Computed values

| Formula | Symmetry | System | Method | Remark | Result | observed |
|---|---|---|---|---|---|---|
| SrNi2As2 | I4/mmm | - | AM05 | doubtful: it relaxed to a cell whose proportions differ from the given one's by over 8% | heat of formation -0.69 eV atom⁻¹ | - |
| BaPt2As2 | No. 139 | - | PET-OMAD-S (machine-learned potential) | - | bulk modulus 86 GPa | - |
| MgCd3SSe3 | R3m | - | r2SCAN | - | mean atomic volume 27.3 Å3/atom | - |
| Ga2S3 (gallium(III) sulfide) | No. 44 | (001) plane strained biaxially by +1% | GW (G₀W₀@r2SCAN) | - | calculated band-gap energy 3.05 eV | unstrained Ga2S3 (α): band gap 3.42 eV (77 K, transmission and reflectivity) |
| ordered In0.2Ga0.8As | No. 160 | - | GFN1-xTB (tight binding) | - | mean atomic volume 24.2 Å3/atom | - |
| H2GaBr5 | No. 1 | - | optB88-vdW | - | effective mass of electrons 0.74 m_e | - |
| cubic Laves phase LaPt2 | - | - | MACE-MPA-0 (machine-learned potential) | - | mean atomic volume 20.3 Å3/atom | volume 19.58 Å³/atom (diffraction) |
| V3Mo3Ge2Si | P-62m | on the lattice of Ti3Mo3Ge2Si | HSE06 | - | calculated band-gap energy 0.00 eV | - |